Computed values

delta-TiN, (0 0 1) face, t_film = 10.6 Å / DFT-PBE / density of states within about 0.2 eV of the Fermi level: 0.435 states/eV per atom
Fe3Pt3Pd2Ni4 [Pmm2], Mn substituting for Ni (site 4 of 4), 25% Mn / DFT-PBE / density of states within about 0.4 eV of the Fermi level: 0.971 states/eV per atom / spin polarisation near the Fermi level: -45.70 % / net spin moment of the cell: 16.53 μB / largest spin moment on one atom: 3.538 μB
Si2GeSn [P-4m2], neutral Sn-on-Si antisite, under +2.4% of biaxial strain in the (001) plane, 32-atom cell / PBEsol0 / calculated widest gap near the Fermi level: 1.075 eV / calculated gap between filled and empty levels: 1.075 eV
AuInSn₂, (110)-oriented slab, ≈7-Å-thick layer with the outermost In substituted by Cu, indices in the ordered crystal's lattice basis / DFT-PBEsol / mean distance to the nearest neighbour: 2.771 Å / height between the outermost atoms: 4.829 Å / distance from a replaced site to the nearest atom of the rest of the film: 2.655 Å
GaTeCl [Pnnm], atomically thin sheet, number of layers: 1 / SCAN / electron affinity: 4.18 eV
PbO, neutral vacant Pb site (Va_Pb) in a sheet, supercell size: 36 atoms / DFT (LDA) (remark: doubtful) / work function: 4.72 eV
La2YH6F3 [R-3m] / revPBE / mean electron mass: 0.45 m_e
ordered In₀.₅Ga₀.₅S [R3m], atomically thin sheet, number of layers: 1 / PBEsol+D3 (remark: doubtful: it includes the strain energy of another functional's geometry) / energy of formation: -0.59 eV/atom
ordered AlTe₀.₅Se₀.₅, atomically thin sheet / DFT-HSE06 (remark: doubtful) / electron affinity: 3.38 eV
wurtzite AlN, (101̄0) face, t_film = 8.1 Å / revTPSS / electron affinity: 2.94 eV; vs measured: AlN (P63mc): electron affinity 1.9 eV
Al₃BN₄, atomically thin sheet / TPSS / electron affinity: 2.22 eV
In₂AlP₂As [Cm] / DFT-PBE / hole mass (harmonic mean over directions): 0.152 m_e
VMoC₂ [R3̄m] / PET-OMAD-S (machine-learned potential) / energy of formation: -0.24 eV/atom
tetragonal WSi2 [I4/mmm] / rev-vdW-DF2 / calculated band gap: 0.00 eV; vs measured: WSi2 (hexagonal, P6222): band gap 0.4 eV (film, thermal gap from intrinsic region above 800 K, metastable phase, sheet resistivity vs temperature)
ZrVC₂ [P4/mmm], at a (001) biaxial strain of +1.5% / DFT-PBE / density of states within about 0.4 eV of the Fermi level: 0.457 states/eV per atom
rutile-type ZrO₂ / LAK / calculated band gap: 4.22 eV; vs measured: ZrO2 (P21/c): band gap 5.5 eV